Computed values

Q: What does DFT-HSE06 give for Hg2 S1 Se2 Te1 Zn2 in Amm2, no. 38 (with the lattice vectors of Zn$_{2}$Cd$_{2}$SSe$_{2}$Te)?
A: The optical absorption threshold at 10 per micron is 2.641 eV, the optical reflectivity at a wavelength of 589 nm is 23.24 %, the refractive index at 589 nm is 2.842, the absorption index k at 589 nm is 0.218, the refractive index at 193 nm is 2.260 and the absorption index k at 193 nm is 1.958.

Q: What does evGW0@r²SCAN give for hafnium germanate in C2/m, no. 12 (with the lattice vectors of TiGeO$_{4}$)?
A: The optical absorption threshold at 10 per micron is 7.252 eV, the optical reflectivity at a wavelength of 589 nm is 9.056 %, the refractive index at 589 nm is 1.861, the absorption index k at 589 nm is 0.000, the refractive index at 193 nm is 2.136 and the absorption index k at 193 nm is 0.000.

Q: What does DFT-PBEsol give for Cd1 O6 Sc2 Sn1 in R3, no. 146 (+1% strain along the [0001] axis, no transverse cell relaxation)?
A: The optical absorption threshold at 10 per micron is 3.809 eV, the optical reflectivity at a wavelength of 589 nm is 15.66 %, the refractive index at 589 nm is 2.310, the absorption index k at 589 nm is 0.000, the refractive index at 193 nm is 1.964 and the absorption index k at 193 nm is 1.365.

Q: What does DFT-HSE06 give for ordered Si$_{1.5}$Ge$_{0.5}$C$_{3}$ in Cm, no. 8 (under uniaxial strain of -1.2% in the [100] direction)?
A: The optical absorption threshold at 10 per micron is 4.276 eV, the optical reflectivity at a wavelength of 589 nm is 22.07 %, the refractive index at 589 nm is 2.772, the absorption index k at 589 nm is 0.008, the refractive index at 193 nm is 3.619 and the absorption index k at 193 nm is 1.039.

Q: What does DFT-r2SCAN give for Ag2 Ca1 S4 Si1 in Pmn2$_{1}$, no. 31 ((001) plane strained biaxially by -1.5%)?
A: The optical absorption threshold at 10 per micron is 3.499 eV, the optical reflectivity at a wavelength of 589 nm is 18.44 %, the refractive index at 589 nm is 2.505, the absorption index k at 589 nm is 0.000, the refractive index at 193 nm is 2.089 and the absorption index k at 193 nm is 1.394.

Q: What does optB86b-vdW give for Al2 Mg3 P4 in C2/c, no. 15 (pressurized to 6 GPa)?
A: The optical absorption threshold at 10 per micron is 2.694 eV, the optical reflectivity at a wavelength of 589 nm is 33.43 %, the refractive index at 589 nm is 3.740, the absorption index k at 589 nm is 0.064, the refractive index at 193 nm is 1.272 and the absorption index k at 193 nm is 2.848.

Task: estimate the r²SCAN+rVV10 result for As1 S3 Si1 in C2/m, no. 12.
Answer: optical absorption threshold at 10 per micron 2.391 eV, optical reflectivity at a wavelength of 589 nm 32.68 %, refractive index at 589 nm 3.669, absorption index k at 589 nm 0.049 and absorption index k at 193 nm 1.875

Task: estimate the DFT-r2SCAN result for ordered CdS$_{0.8}$Se$_{0.2}$ in I4/m, no. 87 (+2% strain along the [001] axis, no transverse cell relaxation).
Answer: optical absorption threshold at 10 per micron 2.679 eV, optical reflectivity at a wavelength of 589 nm 28.59 %, refractive index at 589 nm 3.295, absorption index k at 589 nm 0.104, refractive index at 193 nm 1.557 and absorption index k at 193 nm 1.851

Task: estimate the HSE06+D3(BJ) result for Bi1 In1 S3 in Cmc2$_{1}$, no. 36.
Answer: optical absorption threshold at 10 per micron 3.087 eV, optical reflectivity at a wavelength of 589 nm 25.88 %, refractive index at 589 nm 3.071, absorption index k at 589 nm 0.000, refractive index at 193 nm 1.542 and absorption index k at 193 nm 2.031

Q: What does DFT-r2SCAN give for radium oxide in P6$_{3}$/mmc, no. 194?
A: The optical absorption threshold at 10 per micron is 3.877 eV, the optical reflectivity at a wavelength of 589 nm is 13.81 %, the refractive index at 589 nm is 2.183, the absorption index k at 589 nm is 0.000, the refractive index at 193 nm is 2.167 and the absorption index k at 193 nm is 1.152.

Q: What does HSE12s give for CuGa2AsSe2 in I-4m2?
A: The optical absorption threshold at 10 per micron is 2.270 eV, the optical reflectivity at a wavelength of 589 nm is 28.41 %, the refractive index at 589 nm is 3.249, the absorption index k at 589 nm is 0.314, the refractive index at 193 nm is 2.815 and the absorption index k at 193 nm is 2.082.

Task: estimate the DFT-r2SCAN result for Fe1 I1 Na1 O6 in P312, no. 149 (pressurized to 5 GPa).
Answer: optical absorption threshold at 10 per micron 2.526 eV, optical reflectivity at a wavelength of 589 nm 19.18 %, refractive index at 589 nm 2.558, absorption index k at 589 nm 0.009, refractive index at 193 nm 1.576 and absorption index k at 193 nm 0.987

Task: estimate the DD-RSH-CAM result for Ag2 Ga1 Ge1 In1 O6 in C2, no. 5.
Answer: optical absorption threshold at 10 per micron 5.817 eV, optical reflectivity at a wavelength of 589 nm 9.340 %, refractive index at 589 nm 1.880, absorption index k at 589 nm 0.000, refractive index at 193 nm 2.492 and absorption index k at 193 nm 0.356

Task: estimate the DFT-PBEsol result for Rb2SnH5F in I4mm (+2.25% uniaxial strain along [100], other dimensions held).
Answer: optical absorption threshold at 10 per micron 4.358 eV, optical reflectivity at a wavelength of 589 nm 9.443 %, refractive index at 589 nm 1.887, absorption index k at 589 nm 0.000, refractive index at 193 nm 1.894 and absorption index k at 193 nm 1.316

Task: estimate the PBEsol0 result for Ge3 Pb1 Te4 in R3m, no. 160.
Answer: optical absorption threshold at 10 per micron 1.902 eV, optical reflectivity at a wavelength of 589 nm 50.94 %, refractive index at 589 nm 5.749, absorption index k at 589 nm 1.151, refractive index at 193 nm 1.131 and absorption index k at 193 nm 2.398

Task: estimate the DFT-PBEsol result for Bi1 Li2 O6 Ta1 in R3, no. 146 ([0001]–[11$\bar{2}$0] shear strain: +4.5%).
Answer: optical absorption threshold at 10 per micron 2.182 eV, optical reflectivity at a wavelength of 589 nm 28.69 %, refractive index at 589 nm 3.272, absorption index k at 589 nm 0.320, refractive index at 193 nm 1.695 and absorption index k at 193 nm 1.217

Task: estimate the B3PW91 result for Zn3S2Se in P63mc (at 2 GPa).
Answer: optical absorption threshold at 10 per micron 4.738 eV, optical reflectivity at a wavelength of 589 nm 16.60 %, refractive index at 589 nm 2.375, absorption index k at 589 nm 0.000, refractive index at 193 nm 3.086 and absorption index k at 193 nm 1.402

Q: What does rev-vdW-DF2 give for Bi3SbSe2Te4 in Pm?
A: The optical absorption threshold at 10 per micron is 1.052 eV, the optical reflectivity at a wavelength of 589 nm is 70.25 %, the refractive index at 589 nm is 5.254, the refractive index at 193 nm is 1.521 and the absorption index k at 193 nm is 0.994.

Q: What does DFT-PBEsol give for LuCuO3 in Pbcm (+0.75% shear strain between [010] and [001])?
A: The optical absorption threshold at 10 per micron is 1.276 eV, the optical reflectivity at a wavelength of 589 nm is 33.15 %, the refractive index at 589 nm is 2.287, the absorption index k at 589 nm is 1.697, the refractive index at 193 nm is 2.147 and the absorption index k at 193 nm is 0.680.

Task: estimate the r²SCAN+D3(BJ) result for alpha-carbon monoxide in P2$_{1}$3, no. 198 (-3.6% strain along the [001] axis, no transverse cell relaxation).
Answer: optical absorption threshold at 10 per micron 6.342 eV, optical reflectivity at a wavelength of 589 nm 3.285 %, refractive index at 589 nm 1.443, absorption index k at 589 nm 0.000, refractive index at 193 nm 1.929 and absorption index k at 193 nm 0.247
Experimentally, CO (P213) has a refractive index of 1.3 (film, at 632.8 nm, 20 K, laser interferometry).

Task: estimate the evGW0@r²SCAN result for Ba3 F2 Sn1 in Cmcm, no. 63 (pressurized to 1 GPa).
Answer: optical absorption threshold at 10 per micron 1.620 eV, optical reflectivity at a wavelength of 589 nm 39.45 %, refractive index at 589 nm 3.339, absorption index k at 589 nm 1.797, refractive index at 193 nm 0.777 and absorption index k at 193 nm 1.077

Task: estimate the DFT-r2SCAN result for O5 Sr2 Y2 in P4/mmm, no. 123 (with the lattice vectors of Sr$_{2}$Sc$_{2}$O$_{5}$).
Answer: optical absorption threshold at 10 per micron 5.051 eV, optical reflectivity at a wavelength of 589 nm 11.58 %, refractive index at 589 nm 2.031, absorption index k at 589 nm 0.000, refractive index at 193 nm 2.362 and absorption index k at 193 nm 0.989

Task: estimate the DFT-HSE06 result for ordered Cd$_{0.75}$Hg$_{0.25}$S in Amm2, no. 38 (+1.5% biaxial strain in (010), no Poisson relaxation).
Answer: optical absorption threshold at 10 per micron 3.140 eV, optical reflectivity at a wavelength of 589 nm 18.96 %, refractive index at 589 nm 2.503, absorption index k at 589 nm 0.289, refractive index at 193 nm 2.248 and absorption index k at 193 nm 1.226

Task: estimate the DFT-HSE06 result for Cd1 S4 Sn3 in P$\bar{4}$3m, no. 215.
Answer: optical absorption threshold at 10 per micron 1.915 eV, optical reflectivity at a wavelength of 589 nm 28.66 %, refractive index at 589 nm 3.183, absorption index k at 589 nm 0.591, refractive index at 193 nm 1.647 and absorption index k at 193 nm 2.084

Task: estimate the DFT-r2SCAN result for Al2 Ga4 N5 P1 in Cm, no. 8.
Answer: optical absorption threshold at 10 per micron 3.759 eV, optical reflectivity at a wavelength of 589 nm 20.01 %, refractive index at 589 nm 2.618, absorption index k at 589 nm 0.044, refractive index at 193 nm 2.809 and absorption index k at 193 nm 1.529

Task: estimate the mBJ result for Sb2S2Se in Immm (remark: doubtful).
Answer: optical absorption threshold at 10 per micron 0.797 eV

Task: estimate the DD-r²SCANH result for C$_{3}$H$_{3}$BrO$_{2}$ in Cmc2$_{1}$, no. 36 (pressurized to 2 GPa).
Answer: optical absorption threshold at 10 per micron 5.391 eV, optical reflectivity at a wavelength of 589 nm 8.401 %, refractive index at 589 nm 1.816, absorption index k at 589 nm 0.000, refractive index at 193 nm 1.295 and absorption index k at 193 nm 0.734

Task: estimate the PBEsol+D3(BJ) result for P1 Sb1 Sr3 in Pmmn, no. 59.
Answer: optical absorption threshold at 10 per micron 1.616 eV, optical reflectivity at a wavelength of 589 nm 39.67 %, refractive index at 589 nm 3.720, absorption index k at 589 nm 1.545, refractive index at 193 nm 1.139 and absorption index k at 193 nm 1.646

Q: What does DFT-r2SCAN give for C1 O1 Sc1 Y1 in P6$_{3}$mc, no. 186?
A: The optical absorption threshold at 10 per micron is 2.007 eV, the optical reflectivity at a wavelength of 589 nm is 30.04 %, the refractive index at 589 nm is 3.332, the absorption index k at 589 nm is 0.532, the refractive index at 193 nm is 2.132 and the absorption index k at 193 nm is 1.206.

Q: What does r²SCAN+rVV10 give for Mg1 Pb1 Se2 in Pmmn, no. 59 (remark: doubtful)?
A: The optical absorption threshold at 10 per micron is 1.900 eV and the absorption index k at 589 nm is 0.691.

Task: estimate the DFT-HSE06 result for Y3GaO6 in Cmc21 (at 10 GPa).
Answer: optical absorption threshold at 10 per micron 6.459 eV, optical reflectivity at a wavelength of 589 nm 9.943 %, refractive index at 589 nm 1.921, absorption index k at 589 nm 0.000, refractive index at 193 nm 2.387 and absorption index k at 193 nm 0.139

Q: What does DFT-r2SCAN give for Ta2VO6 in P42/mnm (remark: not the ground state)?
A: The optical absorption threshold at 10 per micron is 1.090 eV, the optical reflectivity at a wavelength of 589 nm is 13.60 %, the refractive index at 589 nm is 1.801 and the refractive index at 193 nm is 2.204.